We ran PBE on uranium gallium telluride (U₂Ga₂Te) (R3̄m) and found that its magnetization M is 1.1 μB/atom.
We ran PBE on yttrium copper arsenide (YCuAs₂) (P4/nmm) and found that its formation energy per atom is -0.8 eV per atom.
When RbCaFe4As4 (P4/mmm) is calculated with r²SCAN, the formation energy per atom is -0.5 eV per atom.
When NaPF₆ (P4₂/mcm) is calculated with HSE06, the calculated direct gap E_g^dir is 9.61 eV.
We ran r2SCAN+U+rVV10 on rubidium iron chloride (RbFeCl₄) (Pnma) and found that its volume is 30 Å^3/atom. In experiments on it, the volume is 31.08 Å³/atom (293 K, diffraction).
When TlInS₂-III (P6₃/mmc) is calculated with r2SCANh, the calculated direct gap E_g^dir is 2.22 eV, the mass density is 6.62 g/cm^3 and the E_hull (compound itself excluded from the hull) is -17 meV per atom. Experimentally, TlInS2 (layered, C2/c) has a smallest direct gap of 2.58 eV (10 K, absorption and reflection spectroscopy).
When theta-TaN is calculated with PBE, the rigidity modulus is 239.6 GPa and the Young's modulus of elasticity is 582 GPa. In experiments on TaN (hcp), the Young's modulus is 575.6 GPa.
When MnO(OH) (Pc) is calculated with r²SCAN, the formation energy per atom is -1.7 eV per atom. Experiment gives MnO(OH) (monoclinic, P21/c) a formation enthalpy of -577 kJ/mol (298 K).
We ran PBE on BaPtAl4Si2 (P4/mmm) and found that its mass density is 5.29 g/cm^3, its cohesive energy (E_coh) is 4.36 eV per atom and its total density of states (TDOS) at E_F is 0.26 per eV per atom.
We ran r2SCAN+D3 on bismuth copper sulfide (BiCuS₂) (Pnma) and found that its formation energy per atom is -0.4 eV per atom. In experiments on it, the formation enthalpy is -138.2 kJ/mol, or -0.3581 eV/atom (298 K, EMF).
When BaAuP (I41md) is calculated with PBE, the formation energy per atom is -0.9 eV per atom.
When BaFe2O4 (P21) is calculated with r2SCAN linear response, the magnon bandwidth from linear-response theory is 176 meV, the Curie-Weiss temperature from linear response is -1445 K and the spin-wave velocity (linear response) is 53.4 km s⁻¹.
When chromium oxide (Cr₂O₅) (Pmmn) is calculated with r2SCAN+rVV10, the rigidity modulus is 36 GPa and the Young's modulus of elasticity is 89 GPa.
We ran HSE06 on Na₃MgHP₂O₈ (P1̄) and found that its calculated bandgap is 6.9 eV.
When FeTiTe (F-43m) is calculated with r²SCAN, the mass density is 7.70 g/cm^3, the E_hull (compound itself excluded from the hull) is 150 meV per atom and the cohesive energy (E_coh) is 4.28 eV per atom.
We ran PBE on half-Heusler LiInSn and found that its formation energy per atom is -0.2 eV per atom.
When Pd2P2O7 (C2/m) is calculated with r²SCAN, the mass density is 3.89 g/cm^3 and the cohesive energy (E_coh) is 4.78 eV per atom.
We ran r²SCAN on ordered In₀.₅Ga₀.₅F₃ (R3̄) and found that its mass density is 4.77 g/cm^3, its E_hull (compound itself excluded from the hull) is -6 meV per atom and its cohesive energy (E_coh) is 4.17 eV per atom.
When Co₂O(PO₄) (C2/c) is calculated with r2SCAN+U, the maximum local magnetic moment is 2.93 μB, the magnetization is 0.00 T and the energy advantage of parallel spin alignment over the best alternative arrangement is -116 meV per magnetic atom.
We ran r2SCAN+rVV10 on RbF·H₂O (Pnma) and found that its volume is 13 Å^3/atom.
We ran r²SCAN on LaCuOS (P4/nmm) and found that its formation energy per atom is -2.3 eV per atom.
We ran r2SCAN+rVV10 on cesium lanthanum copper selenide (CsLaCu₂Se₄) (Pc) and found that its mass density is 5.88 g/cm^3 and its cohesive energy (E_coh) is 4.09 eV per atom.
We ran r²SCAN on lanthanum nickel platinum antimonide (La₄NiPtSb₄) (P6̄m2) and found that its volume is 29 Å^3/atom.
We ran r2SCAN+rVV10 on Ca₇Sb₃ON (I4mm) and found that its magnetization M is 0.0 μB/atom.